{"compound": "Nb₄CuGeH₂", "space_group": "I422", "method": "PBEsol", "computed band gap [eV]": 0.00}
{"compound": "BaPtAg₃", "space_group": "I4mm", "method": "r2SCAN", "density ρ [g/cm³]": 9.36, "formation energy with respect to competing phases [meV/atom]": 79, "E_coh [eV per atom]": 3.55, "DOS at the Fermi level [per eV per atom]": 0.34}
{"compound": "Ca4Bi2Te3Br2", "space_group": "R-3m", "method": "optB86b-vdW", "E_f [eV per atom]": -1.48}
{"compound": "hexagonal Rb₃Sb", "space_group": "P6₃/mmc", "expt.": "Rb3Sb (cubic): density 3.64 g/cm³ (X-ray density)", "method": "r2SCAN", "density ρ [g/cm³]": 3.18, "formation energy with respect to competing phases [meV/atom]": -58, "E_coh [eV per atom]": 1.71}
{"compound": "CaMgCd", "space_group": "Imma", "method": "r2SCAN", "fraction of incident solar radiation absorbed by a flat surface [%]": 23, "−Re(ε)/Im(ε) at a wavelength of 633 nm": 1.92, "633 nm reflectivity [%]": 80, "visible light transmission (VLT) at 10 nm film thickness [%]": 46, "polarised reflectance contrast ΔR at 633 nm [points]": 3, "median-to-maximum ratio of the plasma frequencies along the three principal axes": 0.92}
{"compound": "K₂GeF₆", "space_group": "P3̄m1", "expt.": "volume 14.13 Å³/atom (diffraction)", "method": "r2SCAN", "V/N [Å^3/atom]": 14.0}
{"compound": "GaSi2P", "space_group": "R3m", "method": "G0W0 with the Wannier-Mott model (from r2SCAN)", "energy of the lowest-lying direct excitonic state at the G₀W₀+BSE level [eV]": 2.11}
{"compound": "LiSrBi₂Br", "space_group": "I4/mmm", "method": "r2SCAN+rVV10", "density ρ [g/cm³]": 6.83, "formation energy with respect to competing phases [meV/atom]": 40, "E_coh [eV per atom]": 3.12, "DOS at the Fermi level [per eV per atom]": 0.24}
{"compound": "La2O2Te", "space_group": "I4/mmm", "method": "r2SCAN", "density ρ [g/cm³]": 6.47, "formation energy with respect to competing phases [meV/atom]": -219, "E_coh [eV per atom]": 6.47}
{"compound": "Sr(BH₄)₂", "space_group": "R3̄", "method": "r2SCAN", "V/N [Å^3/atom]": 10.2}
{"compound": "RbSbCl₂F₄", "space_group": "C2/m", "method": "r2SCAN", "V/N [Å^3/atom]": 21.8}
{"compound": "CsIO₃", "space_group": "R3m", "method": "r2SCAN+rVV10, averaged at 300 K", "mean hole effective mass m_h* [m₀]": 1.10}